DFT results

tetragonal Cs2PbSnI6 (space group P4/m) / PBE0@PBE / calculated E_g^dir: 1.931 eV; vs experiment: Cs2PbSnI6 (alloy, Pnma): band gap 1.35 eV (film, optical absorption onset)